First-principles data

Compound  Symmetry  Case  Method  Remark  Result  experiment
wurtzite ZnO  P63mc  Hf substituting for Zn, 1 in 18  HSE06 hybrid DFT  -  theoretical maximum bandgap in the neighbourhood of the Fermi energy 2.126 eV; theoretical electronic gap between occupied and empty levels 0.000 eV  undoped ZnO (P63mc): band gap = 3.2 eV (300 K)
AlGa$_{5}$As$_{2}$Sb$_{4}$  #8  neutral antisite antimony on the arsenic sublattice (Sb$_{As}$) (next to 2 Al and 2 Ga), 36 atoms per supercell, pure elements as reference  r2SCAN meta-GGA  -  E$_{f}$ 0.45 eV  -
ThRh2B2C  I4/mmm  (100) surface, 7.7 Å film  r2SCAN+SOC  doubtful: it includes the strain energy of another functional's geometry  surface energy σ 2.26 J/m2  -
(110)-oriented L21 AlCo$_{2}$Nb surface  -  6.3-Å-thick slab  HSE12s  -  theoretical E$_{g}$ 0.00 eV  -
MnKSb  #129  -  r2SCAN meta-GGA  not the ground state; doubtful: it includes the strain energy of another functional's geometry  formation energy per atom -0.42 eV per atom  -
GaCu$_{3}$Sc$_{2}$  #166  silicon on the gallium site (Si$_{Ga}$), on 1 of 4 sublattice sites  DFT-LDA  doubtful: it includes the strain energy of another functional's geometry  ΔE$_{sub}$ -0.36 eV  -
K$_{2}$As$_{3}$  #69  -  HSE06 hybrid DFT  -  theoretical maximum bandgap in the neighbourhood of the Fermi energy 0.913 eV; theoretical electronic gap between occupied and empty levels 0.913 eV  -
(110)-oriented Mo$_{3}$W surface  #225  8.9-Å-thick slab  r2SCAN+SOC  -  theoretical E$_{g}$ 0.00 eV  -
(100)-oriented MnCuSrGe$_{2}$ surface  #119  8.4-Å-thick slab  PET-OMat-S (machine-learned potential)  -  surface energy σ 1.00 J/m2  -
(001)-oriented PtIrGe$_{2}$ surface  #11  18.6-Å-thick slab  HSE06 hybrid DFT  -  work function φ 4.57 eV  -
PrKS$_{2}$  #166  -  r2SCAN meta-GGA  doubtful: the cell isn't fully relaxed  average DOS within approximately ±0.2 eV of the Fermi level 1.480 states/eV per atom; mean Fermi velocity ⟨v$_{F}$⟩ 0.502 10⁵ m/s; spin polarisation near the Fermi level 100 %; max. atomic spin moment m$_{s}$ 1.896 μB  -
La4PtPd3  Pmm2  -  r2SCAN meta-GGA  -  elastic-constant Debye temperature T$_{D}$ 165.9 K  -
Au$_{2}$NiLa  #63  -  r2SCAN meta-GGA  -  cell volume per atom 19.7 Å³ per atom  -
Ni$_{4}$Co  #87  -  DFT (PBEsol)  -  B$_{0}$ 233 GPa  -
(11-20)-oriented Zn$_{2}$Au$_{4}$YMg surface  #166  6.7-Å-thick slab  r2SCAN meta-GGA  -  surface energy σ 1.03 J/m2  -
Al$_{6}$InScN$_{8}$  #12  phosphorus on the nitrogen site (P$_{N}$) (site 3 of 4), 12.5% P substitution  HSE06 hybrid DFT  doubtful: the step to a band edge, which was taken from another method's bands, may not hold here  theoretical electronic gap between occupied and empty levels 0.000 eV  -
(110)-oriented RhMo$_{4}$V$_{5}$ surface  #123  6.4-Å-thick slab  HSE06 hybrid DFT  -  theoretical E$_{g}$ 0.00 eV  -
(0001)-oriented Pt$_{4}$Rh surface  #166  11.2-Å-thick slab  PET-OMAD-S (machine-learned potential)  -  surface energy σ 1.46 J/m2  -
(110)-oriented CrTi$_{4}$N$_{5}$ surface  #139  8.4-Å-thick slab  DFT-LDA  not the ground state  average DOS within approximately ±0.2 eV of the Fermi level 0.372 states/eV per atom; spin polarisation near the Fermi level -8.46 %; max. atomic spin moment m$_{s}$ 3.386 μB  -
Al$_{4}$PtFe$_{3}$  #123  neutral iron monovacancy (V$_{Fe}$) (site 1 of 3), 32-atom host supercell  PBEsol+DMFT  -  largest local d moment surviving at long times in the paramagnet 0.885 μB; largest instantaneous d-electron local moment 1.764 μB  -
(10-10)-oriented GaCu$_{2}$PtSc$_{4}$ surface  #166  6.6-Å-thick slab  HSE06 hybrid DFT  -  average DOS within approximately ±0.2 eV of the Fermi level 0.459 states/eV per atom  -
W$_{7}$TaNb  #42  -  DFT (PBEsol)  -  cell volume per atom 16.0 Å³ per atom  -
GaAgSr$_{2}$  #38  -  DFT (PBEsol)  -  formation energy per atom -0.31 eV per atom  -
TlAgI$_{2}$  #140  -  MACE-MPA-0 (machine-learned potential)  -  cell volume per atom 36.1 Å³ per atom  volume = 33.30 Å³/atom (diffraction)